formula	space group	theory	remark	result	measured
CsNiPO₄	Pna2₁, #33	r²SCAN+U	-	maximum on-site magnetic moment 1.67 μB; saturation magnetic polarisation Js 0.00 T; energetic preference for ferromagnetism over the lowest-lying alternative ordering -1 meV per magnetic atom	-
BaFeO2F	P63/mmc	a test of r²SCAN+rVV10's magnetic order (no splitting calculated)	-	average altermagnetic spin splitting (HSE06) 0.000 eV	-
Ag2ZnSnTe4	I-4	HSE06	-	calculated minimum direct band gap 0.88 eV	-
TiCl₃	C2/m, #12	r²SCAN+U+rVV10	-	formation energy per atom -1.9 eV atom⁻¹	TiCl3 (phase not stated): formation enthalpy = -714.2 kJ/mol (298 K)
HfTaSi	Pnma, #62	PBE	-	ρ 12.10 g/cm³; cohesive energy per atom 7.06 eV atom⁻¹; Fermi-level density of states 0.54 per eV per atom	-
Sc₆TeO₁₂	R3̄, #148	r2SCAN	-	formation energy per atom -3.3 eV atom⁻¹	-
Na₂PtH₄	I4/mmm, #139	r2SCAN	-	calculated minimum direct band gap 2.58 eV	-
Co3Be2B4	P6/mmm	r2SCAN	-	calculated band gap Eg 0.0 eV	-
CaC₂	Pnma, #62	HSE06	-	calculated band gap Eg 3.6 eV	-
Na₂Co₃Al₂O₉	C2/m, #12	r²SCAN+U	the magnetic order is undecided	maximum on-site magnetic moment 1.05 μB; saturation magnetic polarisation Js 0.07 T; energetic preference for ferromagnetism over the lowest-lying alternative ordering 0.0 meV per magnetic atom	-
Sc₂InCl₅F₂	C2/m, #12	r²SCAN+rVV10	-	G-modulus 16.8 GPa; E-modulus 41.7 GPa	-
MnI₂	I4̄2d, #122	r²SCAN+U	-	calculated minimum direct band gap 3.84 eV	MnI2 (P-3m1): band gap = 4.4 eV (film, 1 layer, scanning tunnelling microscopy and spectroscopy)